{"formula": "boron(III) chloride", "sg": "P6₃/m", "case": "at 2 GPa", "xc": "r²SCAN+D3(BJ)-ATM", "theoretical smallest direct gap [eV]": 5.188}
{"formula": "bismuth orthotantalate", "sg": "Cm", "xc": "HSE06", "theoretical smallest direct gap [eV]": 4.751, "experiment": "BiTaO4 (P-1): band gap 3.06 eV (powder, UV-vis diffuse reflectance)"}
{"formula": "Al3PAs2", "sg": "I-4m2", "case": "at 1 GPa", "xc": "HSE06", "theoretical smallest direct gap [eV]": 2.528}
{"formula": "barium copper scandium selenide (BaCuScSe₃)", "sg": "P2₁/m", "xc": "HSEsol", "theoretical smallest direct gap [eV]": 1.155}
{"formula": "Ga3AlP4", "sg": "P-4m2", "xc": "LDA+SOC", "theoretical smallest direct gap [eV]": 1.471}
{"formula": "TiSn2SSe5", "sg": "P3m1", "xc": "HSE06", "theoretical smallest direct gap [eV]": 0.930}
{"formula": "Cs3OI", "sg": "Pm-3m", "xc": "PBEsol", "theoretical smallest direct gap [eV]": 0.388}
{"formula": "ordered AlP₀.₈As₀.₂", "sg": "Imm2", "case": "at 2 GPa", "xc": "DD-r²SCANH", "theoretical smallest direct gap [eV]": 2.297}